| formula | symmetry | method | result | measured |
|---|---|---|---|---|
| cubic zirconium monocarbide | - | vdW-DF3-opt2 | K0 231 GPa | bulk modulus 223 GPa (cubic, polycrystal, 293 K) |
| osmium(IV) oxide | P42/mnm | MS2 | a-axis lattice constant 4.458 angstrom; c 3.199 angstrom | a = 4.51, c = 3.19 Å (tetragonal) |
| iron(III) selenite | P63/m | rev-vdW-DF2 | cell volume per atom 14.2 A^3/atom | volume 14.04 Å³/atom (293 K, diffraction) |
| CdCl2-type nickel dichloride | R-3m | HSEsol | computed energy gap 4.03 eV | band gap 4.7 eV (single crystal, 100 K, photoconductivity) |
| downeyite (selenium(IV) oxide) | - | optB88-vdW | E_form -0.78 eV atom⁻¹ | formation enthalpy -225.4 kJ/mol (tetragonal, 298.15 K) |
| CoP2 | P21/c | vdW-DF2 | a-axis lattice constant 5.734 angstrom; lattice parameter b 5.724 angstrom; c 5.784 angstrom; interaxial angle β 113.41 deg | a = 5.55, b = 5.54, c = 5.61 Å (powder, on the paper's own axes) |
| hcp erbium metal | - | BEEF-vdW | a-axis lattice constant 3.574 angstrom; c 5.558 angstrom | a = 3.559, c = 5.585 Å (hcp, 297 K) |
| alpha-manganese sulphate | - | r²SCAN+D4 | cell volume per atom 11.9 A^3/atom | volume 12.09 Å³/atom (diffraction) |